Computed values

We ran TPSS on Al3PAs2 [I-4m2] (+2% biaxial strain in the (001) plane) and found that its volume is 23 Å3/atom.
When caesium azide (CsN3) [R-3m, No. 166] is calculated with LDA, the volume is 25 Å3/atom.
When Mg2LaHgP3 [P63/mmc] (+1.2% uniaxial strain along [11-20]) is calculated with CHGNet 0.3.0 (machine-learned potential), the volume is 24 Å3/atom.
When ordered Ba0.5Ca1.5Zn [P4mm, No. 99] is calculated with HSE06, the volume is 34 Å3/atom.
We ran HSE06+D3 on Zr3SeS5 [R3] (-1% biaxial strain in the (0001) plane) and found that its volume is 23 Å3/atom.
Experimentally, Rb3ScCl6 (Fm-3m) has a volume of 30.52 Å³/atom (293 K, diffraction). When Rb3ScCl6 [R-3, No. 148] is calculated with LDA, the volume is 30 Å3/atom.
We ran HSE06 on ZrNiAuAl [P-3m1, No. 164] and found that its volume is 16 Å3/atom.
Measurements on unstrained VPt (P4/mmm) find a volume of 14.08 Å³/atom (diffraction). We ran r²SCAN-L on VPt [P4/mmm] (-1% uniaxial strain along [001]) and found that its volume is 14 Å3/atom.
We ran LDA on InGa5N6 [P31m, No. 157] and found that its volume is 12 Å3/atom.
When CsAuH3 [I4/mmm, No. 139] is calculated with r2SCAN, the volume is 19 Å3/atom.
We ran LAK on W2MoB2 [P4/mbm] and found that its volume is 12 Å3/atom.
When HfZrGe2As2 [P4mm] is calculated with MACE-MPA-0 (machine-learned potential), the volume is 19 Å3/atom.
In experiments on AgAl (R-3m), the volume is 17.18 Å³/atom (diffraction). When AgAl [Pm, No. 6] is calculated with EAM (force field), the volume is 17 Å3/atom.
When GaB2P3 [P3m1, No. 156] (under 8 GPa pressure) is calculated with vdW-DF3-opt2, the volume is 14 Å3/atom.
When HfPt2In [P4/mmm] is calculated with SOGGA, the volume is 18 Å3/atom.
As measured, unstrained ZrGeO4 (I41/a) has a volume of 10.41 Å³/atom (diffraction). When zirconium orthogermanate (ZrGeO4) [Cmmm, No. 65] ((001) biaxial strain, ε = +1.5%) is calculated with GAM, the volume is 12 Å3/atom.
When NbP2 [C2/m] (-0.5% biaxial strain in the (001) plane) is calculated with r²SCAN+D3(BJ), the volume is 16 Å3/atom.
We ran PBEsol on ordered Hg0.25Zn0.75Se0.75Te0.25 [R3m, No. 160] and found that its volume is 25 Å3/atom.
Experiment gives CdSe (P63mc) a volume of 28.05 Å³/atom (diffraction). When zinc-blende cadmium(II) selenide is calculated with PBEsol, the volume is 28 Å3/atom.
We ran r²SCAN+D3(BJ)-ATM on In7As2P5 [R3m] and found that its volume is 26 Å3/atom.
When PtPdSe4 [P21/c] (+3% biaxial strain in the (001) plane) is calculated with optB88-vdW, the volume is 22 Å3/atom.
We ran rVV10 on Ge2NiCl6 [P-3, No. 147] and found that its volume is 24 Å3/atom.
We ran rigid-ion Morse (force field) on ZrTi2GeO8 [Cmmm] and found that its volume is 11 Å3/atom.
When YScAl2Ge2 [Pm, No. 6] is calculated with PBEsol, the volume is 19 Å3/atom.
We ran r2SCAN on Fr2NbSeI4Cl [I4mm] and found that its volume is 42 Å3/atom.
As measured, Cd2V2O7 (P-1) has a volume of 12.79 Å³/atom (296 K, diffraction). We ran SCAN+rVV10 on thortveitite-type cadmium pyrovanadate and found that its volume is 14 Å3/atom.
When Co4AlIn2Ge [Pmmm, No. 47] ((001) biaxial strain, ε = +3%) is calculated with CHGNet 0.3.0 (machine-learned potential), the volume is 14 Å3/atom.
When SnGe7Si4 [P1, No. 1] ((001) biaxial strain, ε = +0.8%) is calculated with GFN1-xTB (tight binding), the volume is 24 Å3/atom.
We ran r2SCAN on Mg4LaGa3 [P4/mmm, No. 123] and found that its volume is 23 Å3/atom.
We ran PBEsol on NaIn2I3 [Immm, No. 71] and found that its volume is 38 Å3/atom.
When ordered Mg0.5Zn0.5O [P-4m2, No. 115] is calculated with MS2, the volume is 12 Å3/atom.
We ran PBEsol on ordered Sn0.125Ge0.875 [P3m1, No. 156] and found that its volume is 24 Å3/atom.